Computed values

Formula; Symmetry; Case; Functional; Remark; Result; expt.
MgRhSb; F-43m; -; PBEsol; -; "density 7.02 g/cm³; energy above the convex hull of competing phases 34 meV atom⁻¹; electronic DOS g(E_F) 0.58 per eV per atom"; -
Mn2Fe5Al; I4/mmm; -; r²SCAN; -; ΔH_f -0.04 eV per atom; -
CaPb2Sb2; R-3m; (0001) surface; r²SCAN; -; specific surface energy 0.13 J/m²; -
Ta3Mo2Os; P-3m1; -; r²SCAN; -; volume per atom 16.4 Å3/atom; -
Ta2WOs; Fm-3m; (331) slab; r²SCAN; -; specific surface energy 3.52 J/m²; -
ThNiSi3; Cmmm; -; r2SCAN+DMFT at 600 K with a fixed double counting, paramagnetic; -; "E_g (DMFT, paramagnetic) 0.0 eV; DMFT mass enhancement 1.03; maximum instantaneous local moment along a single axis (DMFT) 0.96 μ_B; largest long-lived local moment of the paramagnet along a single axis from dynamical mean-field theory 0.00 μ_B"; -
Ba2CaB6O12; R-3; -; r²SCAN; -; volume per atom 12.5 Å3/atom; volume = 12.48 Å³/atom (diffraction)
Cu2HgSiSe2S2; C2; -; r²SCAN; -; "G 28 GPa; Young's modulus 74 GPa"; -
ErHf2Sn; Cmcm; -; r²SCAN; 4f levels left out; calculated E_g 0.00 eV; -
Ag8Se; I4/mmm; -; r²SCAN; -; "G 24 GPa; Young's modulus 66 GPa"; -
thortveitite (Sc2Si2O7); C2/m; -; HSE06; -; calculated minimum direct energy gap 6.58 eV; -
Cs2K5O2Br3; I4/mmm; -; r2SCAN+rVV10; -; volume per atom 31.4 Å3/atom; -
BaFe2(SeO3)4; P2/c; -; HSE06; -; calculated E_g 3.50 eV; -
half-Heusler ScPdSb; -; -; r2SCAN+rVV10; -; calculated E_g 0.33 eV; band gap = 0.23 eV
YNiSn; P-62m; -; r²SCAN; -; net magnetic moment μ 0.00 Bohr magnetons per atom; -
Cu2GaS3; Cc; -; derived from r2SCAN and from the RPA on formation and cohesion (on r2SCAN's orbitals); -; −ΔH_f/V from the RPA 4.93 kJ/cm³; -
Ga2SnGeSe6; Fdd2; -; r2SCAN+rVV10; -; K_0 26 GPa; -
MnIr2Al4; R-3m; -; r²SCAN; -; ΔH_f -0.85 eV per atom; -
Ta5B6; Cmmm; -; r²SCAN; -; K_0 306 GPa; -
NaScSe2; R-3m; -; r²SCAN; -; ΔH_f -1.84 eV per atom; -
cubic PTO; -; -; r²SCAN; -; net magnetic moment μ 0.00 Bohr magnetons per atom; -
Ag3SbS4; I-42m; (001) slab; r²SCAN; may be polar; specific surface energy 0.61 J/m²; -
Y2GeP; Cmcm; -; r²SCAN; -; "r2SCAN full-QHA average linear CTE at 300 K 11.0 10⁻⁶/K; fraction of the positive contribution to thermal expansion canceled by modes with negative Grüneisen parameters at 300 K (r2SCAN) 0.00 %; minimum eigenvalue of the thermal expansion tensor at T = 300 K calculated with r2SCAN 3.9 10⁻⁶/K; r2SCAN linear thermal expansion coefficient (LTEC) along the direction of maximum expansion at 300 K 16.7 10⁻⁶/K"; -
Pd5TlAs; P4/mmm; -; r²SCAN; -; "density 11.66 g/cm³; energy above the convex hull of competing phases -56 meV atom⁻¹; E_coh 4.01 eV per atom; electronic DOS g(E_F) 0.15 per eV per atom"; -